When Mg3N2 (Ia-3) is measured, the band gap is 2.8 eV.
Q: What does HSE06 hybrid DFT give for anti-B-sesquioxide-type Mg3N2 (C2/m)?
A: The computed min. direct gap is 2.693 eV.

Q: What does r2SCAN meta-GGA give for HfSnO4 (P21/c)?
A: The G_Hill is 103.3 GPa, the Young's modulus E in the Hill approximation is 268.1 GPa, the VRH Poisson's ratio is 0.298, the longitudinal sound velocity v_l (polycrystalline) is 6.644 km/s and the isotropic aggregate V_S is 3.564 km/s.

Q: What does r2SCAN+rVV10+SOC give for Rb2ZrClI4Br (I4mm)?
A: The hole conductivity effective mass (directional harmonic mean) is 0.823 m_0.

Task: estimate the HSE06 hybrid DFT result for trigonal Mg2B (P-3m1).
Answer: volume per atom 15.8 Å^3/atom

Task: estimate the SevenNet-l3i5 (machine-learned potential) result for monoclinic Sn2Ge2S3Se (Cm) (remark: doubtful: it relaxed to a cell whose proportions differ from the given one's by over 8%).
Answer: enthalpy of formation -0.32 eV atom⁻¹

Task: estimate the DFT (PBEsol) result for monoclinic GaAlB2N4 (Cm) (-2.4% equibiaxial strain in (100)).
Answer: strain energy E_s 19.20 meV atom⁻¹ and average in-plane stress (σ_xx + σ_yy)/2 (tensile > 0) -15.58 GPa

Task: estimate the DFT (PBEsol) result for tetragonal MoSnS4 (I-4) (at the lattice parameters of HfSnS4).
Answer: computed E_gap 0.26 eV

Q: What does RPA@r2SCAN give for rhombohedral CrMo4 (R-3m)?
A: The enthalpy of formation is 0.03 eV atom⁻¹.